Al4P3As in R-3m
functional: HSE12s
remark: without LO-TO splitting
highest-frequency Γ mode without LO–TO splitting: 390 1/cm

Ag2InGaTe4 in I-42m
functional: PET-OMat-S (machine-learned potential)
remark: without LO-TO splitting
highest-frequency Γ mode without LO–TO splitting: 192 1/cm

ordered In0.25Al0.75P0.5Sb0.5 in C2
functional: DFT (PBEsol)
remark: without LO-TO splitting
highest-frequency Γ mode without LO–TO splitting: 421 1/cm

FeCr3Mo2 in R-3m
functional: PET-OMat-S (machine-learned potential)
remark: without LO-TO splitting
highest-frequency Γ mode without LO–TO splitting: 374 1/cm

PtPbS2Se2 in Imm2
functional: DFT (PBEsol)
remark: without LO-TO splitting
highest-frequency Γ mode without LO–TO splitting: 314 1/cm

GeF4 in I-43m
functional: r2SCAN+D3(BJ)
remark: without LO-TO splitting
highest-frequency Γ mode without LO–TO splitting: 753 1/cm

Ga4B2As5Sb in P3m1
functional: r2SCAN meta-GGA
remark: without LO-TO splitting
highest-frequency Γ mode without LO–TO splitting: 598 1/cm

ScPS in P4/nmm, lattice parameters set to ScAsS values
functional: DFT (PBEsol)
remark: without LO-TO splitting
highest-frequency Γ mode without LO–TO splitting: 261 1/cm

ordered Mg0.25Cd0.25Zn0.5S in R3m
functional: DFT (PBEsol)
remark: without LO-TO splitting
highest-frequency Γ mode without LO–TO splitting: 382 1/cm

ZrTi2SnS8 in P2/m, +0.75% biaxial strain in the (001) plane
functional: r2SCAN+D3(BJ)
remark: without LO-TO splitting
highest-frequency Γ mode without LO–TO splitting: 374 1/cm

Na4ZnAs2 in R-3m, -1.6% biaxial strain in the (0001) plane
functional: HSE06 hybrid DFT
remark: without LO-TO splitting
highest-frequency Γ mode without LO–TO splitting: 329 1/cm

rock-salt InAs in Fm-3m, -3% uniaxial strain along [110]
functional: PET-MAD-S 1.6 (machine-learned potential)
remark: without LO-TO splitting
highest-frequency Γ mode without LO–TO splitting: 125 1/cm
experiment: unstrained InAs (zinc blende, F-43m): highest zone-centre phonon = 218.7 cm⁻¹ (300 K, micro-Raman backscattering)

Sc2HfSe4 in Cmmm, on the lattice of Sc2HfS4
functional: r2SCAN meta-GGA
remark: without LO-TO splitting
highest-frequency Γ mode without LO–TO splitting: 334 1/cm

Fe2P-type Pd2Ge, +3% (0001) biaxial strain
functional: HSE06 hybrid DFT
remark: without LO-TO splitting
highest-frequency Γ mode without LO–TO splitting: 219 1/cm

ordered In0.5Ga0.5As0.25Sb0.25P0.5 in Pm, external pressure of 0.5 GPa
functional: HSE06 hybrid DFT
remark: without LO-TO splitting
highest-frequency Γ mode without LO–TO splitting: 362 1/cm

HgLi2SiSe4 in I-4
functional: PET-MAD-S 1.6 (machine-learned potential)
remark: without LO-TO splitting
highest-frequency Γ mode without LO–TO splitting: 399 1/cm

AlMgBa in I4/mmm, uniaxial strain ε = -1% along [110]
functional: PET-OMAD-S (machine-learned potential)
remark: without LO-TO splitting
highest-frequency Γ mode without LO–TO splitting: 292 1/cm

RbCsTe in F-43m
functional: PET-MAD-S 1.6 (machine-learned potential)
remark: without LO-TO splitting
highest-frequency Γ mode without LO–TO splitting: 80 1/cm

CoRuHf4 in I422
functional: PET-OMat-S (machine-learned potential)
remark: without LO-TO splitting
highest-frequency Γ mode without LO–TO splitting: 211 1/cm

SnBa3S4 in Pmm2, external pressure of 4 GPa
functional: DFT (PBEsol)
remark: without LO-TO splitting
highest-frequency Γ mode without LO–TO splitting: 275 1/cm

RuPt5 in C2/m
functional: PET-MAD-S 1.6 (machine-learned potential)
remark: without LO-TO splitting
highest-frequency Γ mode without LO–TO splitting: 198 1/cm

Na2K2SiO4 in C2/m
functional: DFT (PBEsol)
remark: without LO-TO splitting
highest-frequency Γ mode without LO–TO splitting: 655 1/cm

GaCo2Fe in Fm-3m, under uniaxial strain of +1.5% in the [111] direction, other dimensions fixed
functional: DFT (PBEsol)
remark: without LO-TO splitting
highest-frequency Γ mode without LO–TO splitting: 262 1/cm

RbCaAt3 in P63/mmc, on the lattice of CsCaAt3
functional: r2SCAN meta-GGA
remark: without LO-TO splitting
highest-frequency Γ mode without LO–TO splitting: 224 1/cm

ZnHgCdSnS4 in Pm
functional: r2SCAN meta-GGA
remark: without LO-TO splitting
highest-frequency Γ mode without LO–TO splitting: 319 1/cm

SnInLiTe3Se in P1
functional: PET-OMAD-S (machine-learned potential)
remark: without LO-TO splitting
highest-frequency Γ mode without LO–TO splitting: 330 1/cm

Pb3SnCGe3 in P3m1
functional: DFT (PBEsol)
remark: without LO-TO splitting
highest-frequency Γ mode without LO–TO splitting: 443 1/cm

D1a Ni4W, uniaxial strain ε = +1.2% along [110]
functional: r2SCAN meta-GGA
remark: without LO-TO splitting
highest-frequency Γ mode without LO–TO splitting: 270 1/cm

TiTeHBr in R3m
functional: HSE06+D3(BJ)
remark: without LO-TO splitting
highest-frequency Γ mode without LO–TO splitting: 1049 1/cm

SnNa2As2 in P-3m1
functional: DFT (PBEsol)
remark: without LO-TO splitting
highest-frequency Γ mode without LO–TO splitting: 192 1/cm

VPd2 in Immm, -2.4% uniaxial strain along [001]
functional: MEAM (force field)
remark: without LO-TO splitting
highest-frequency Γ mode without LO–TO splitting: 266 1/cm

SnPb2STe2 in P3m1
functional: PET-OMat-S (machine-learned potential)
remark: without LO-TO splitting
highest-frequency Γ mode without LO–TO splitting: 168 1/cm